With PET-OMAD-S (machine-learned potential), we obtain for Pd3In (Pmm2) an atomic volume of 15.7 Å3/atom.

Calculations on Cd3SeTe2 (P6_3mc, hexagonal) with r²SCAN+D4 yield an atomic volume of 32.8 Å3/atom.

Calculations on BeTe (Cmc21) with GGA-PBEsol yield an atomic volume of 22.1 Å3/atom.

Calculations on Cs2PbCl2At2 (I4/mmm, tetragonal) with r²SCAN yield an atomic volume of 45.7 Å3/atom.

With GGA-PBEsol, we obtain for CaMgIn (P4/nmm, tetragonal) (at 2 GPa) an atomic volume of 25.9 Å3/atom.

With GGA-PBEsol, we obtain for WMo2AlN4 (P3m1) an atomic volume of 11.3 Å3/atom.

With OFR2, we obtain for TiMo2V (F-43m, cubic) an atomic volume of 14.9 Å3/atom.

With N12, we obtain for defect chalcopyrite ZnAl2Te4 an atomic volume of 30.2 Å3/atom.

With GGA-PBEsol, we obtain for TaMo4 (I4/m, tetragonal) (+2.4% biaxial strain in the (001) plane) an atomic volume of 16.2 Å3/atom.

Calculations on Al7N3Sb4 (R3, rhombohedral) with r²SCAN yield an atomic volume of 18.7 Å3/atom.

With BEEF-vdW, we obtain for TiPtS2Se2 (P-3m1) (remark: doubtful: it relaxed to a cell whose proportions differ from the given one's by over 8%) an atomic volume of 22.9 Å3/atom.

Calculations on MgHgZn2S4 (R3m, rhombohedral) with r²SCAN yield an atomic volume of 21.8 Å3/atom.

With r²SCAN, we obtain for TiSiS4 (I4_1/amd, tetragonal) an atomic volume of 19.3 Å3/atom.

With MS-PBEl, we obtain for Cu (Fm-3m, cubic) (-1% uniaxial strain along [110]) an atomic volume of 11.3 Å3/atom. In experiments on unstrained Cu (Fm-3m), the volume is 11.83 Å³/atom (diffraction).

Calculations on Pd3InSn2 (Cmmm, orthorhombic) with GGA-PBEsol yield an atomic volume of 20.0 Å3/atom.

With optB86b-vdW, we obtain for Cd2HgZn3Se6 (P3m1, trigonal) an atomic volume of 26.1 Å3/atom.